DFT results

PBEsol0 predicts that orthorhombic SnTiBa2O6 [Pmm2, no. 25] has a theoretical band gap Eg of 3.91 eV.
PBE predicts that CaFe4Sb12 [Im-3] has a theoretical band gap Eg of 0.00 eV. As measured, it has a band gap of 0 eV (filled skutterudite, a metal, no gap).
PBE gives rhombohedral ZnMn2CdTe4 [R3m, no. 160] ([11-20] axis strained by +1.6%, remaining dimensions unchanged) a theoretical band gap Eg of 0.31 eV.
HSE06@PBE gives rutile germanium dioxide [P4_2/mnm, no. 136] (+1.6% strain applied along the [100] axis) a theoretical band gap Eg of 2.93 eV. As measured, unstrained GeO2 (rutile, P42/mnm) has a band gap of 4.68 eV (10 K, optical absorption).
HSE06 gives a 2D form of ordered VSe1.5Te0.5 (-2.4% equibiaxial in-plane strain) (remark: doubtful: the run may have ended in a false, metastable or unconverged electronic or spin state) a theoretical band gap Eg of 0.00 eV.
PBE predicts that tetragonal SnFeBa2O6 [P4/mmm, no. 123] (-2.25% strain applied along the [001] axis) has a theoretical band gap Eg of 0.00 eV.
r2SCAN predicts that ReO3-type aluminum fluoride (-2% biaxial strain parallel to (001)) has a theoretical band gap Eg of 8.87 eV. Measurements on unstrained AlF3 (R-3c) find a band gap of 11.0 eV (approximate value).
LAK gives orthorhombic RhRu [Cmmm, no. 65] a theoretical band gap Eg of 0.00 eV.
rev-vdW-DF2 predicts that trigonal Sn2TiZrS4Se4 [P3m1, no. 156] has a theoretical band gap Eg of 0.16 eV.
LAK gives orthorhombic calcium titanate [Pnma, no. 62] (-1% biaxial strain parallel to (001)) a theoretical band gap Eg of 3.04 eV. As measured, unstrained CaTiO3 (Pnma) has a band gap of 3.24 eV (powder, diffuse reflectance).
PBE0 gives perovskite potassium tantalate a theoretical band gap Eg of 4.17 eV. Experiment gives KTaO3 (Pm-3m) a band gap of 3.5 eV (powder, diffuse reflectance).
vdW-DF-cx gives tetragonal SnTiPb2O6 [P4mm, no. 99] (+1% strain applied along the [001] axis) a theoretical band gap Eg of 1.69 eV.
rev-vdW-DF2 predicts that tetragonal mercuric chloride [P4_2/nmc, no. 137] has a theoretical band gap Eg of 1.48 eV. In experiments on HgCl2 (Pnma), the band gap is 4.4 eV.
r2SCAN predicts that Ge5Si3 [P3m1] has a theoretical band gap Eg of 0.37 eV.
PBEsol predicts that YPb2TaO6 [Amm2] has a theoretical band gap Eg of 2.72 eV.
HSE06@PBE gives orthorhombic ordered Hf0.5Zr0.5O2 [Cmmm, no. 65] a theoretical band gap Eg of 5.64 eV.
GFN1-xTB (tight binding) predicts that 4H-silicon carbide (-3% strain applied along the [0001] axis) has a theoretical band gap Eg of 2.38 eV. Measurements on unstrained SiC (4H, P63mc) find a band gap of 3.26 eV (indirect).
PBEsol gives monoclinic Nb3Ta3C2N4 [Pm, no. 6] (-0.5% biaxial strain parallel to (010)) a theoretical band gap Eg of 0.00 eV.
PBEsol gives monoclinic Ti3Zr2HfN6 [Cm, no. 8] ((001)-plane biaxial strain: +3%, cell clamped out of plane) a theoretical band gap Eg of 0.00 eV.
r2SCAN gives monoclinic Co2PdPtGe4 [Pm, no. 6] a theoretical band gap Eg of 0.00 eV.
PBEsol predicts that monoclinic MoCr3As4 [P2/m, no. 10] has a theoretical band gap Eg of 0.00 eV.
PBEsol gives cubic PbZrO3 [Pm-3m] a theoretical band gap Eg of 2.24 eV.
optB88-vdW gives orthorhombic ordered W0.75Mo0.25S2 [Pmm2, no. 25] ((010)-plane biaxial strain: -1.5%, cell clamped out of plane) a theoretical band gap Eg of 0.81 eV. When W0.75Mo0.25S2 (alloy, P63/mmc) is measured, the band gap is 2.27 eV (1 layer, 300 K, scanning tunnelling spectroscopy).
GW (G₀W₀@PBE) gives rhombohedral BiSbS3 [R3m, no. 160] a theoretical band gap Eg of 0.62 eV.
HSE06@PBE gives triclinic Pb2B2O5 [P-1, no. 2] a theoretical band gap Eg of 3.86 eV.
HSE06@PBE predicts that pyrite-type platinum diphosphide [Pa-3, no. 205] (-1.5% biaxial strain parallel to (001)) has a theoretical band gap Eg of 1.73 eV.
LDA predicts that hexagonal Ga2SbBr [P-6m2, no. 187] has a theoretical band gap Eg of 0.00 eV.
B3LYP predicts that monoclinic Bi4Sb2Te9 [C2/m, no. 12] has a theoretical band gap Eg of 0.75 eV.
HSE06 gives marcasite iron disulfide [Pnnm, no. 58] (-2% biaxial strain parallel to (001)) a theoretical band gap Eg of 2.25 eV.
LDA gives monoclinic W3TaSi8 [C2/m, no. 12] ([100] axis strained by +3%, remaining dimensions unchanged) a theoretical band gap Eg of 0.00 eV.
PBEsol gives orthorhombic PtRhO4 [Pmmm, no. 47] (+1.2% biaxial strain parallel to (001)) a theoretical band gap Eg of 0.00 eV.
PBE gives LiScF4 [R-3m] a theoretical band gap Eg of 5.89 eV.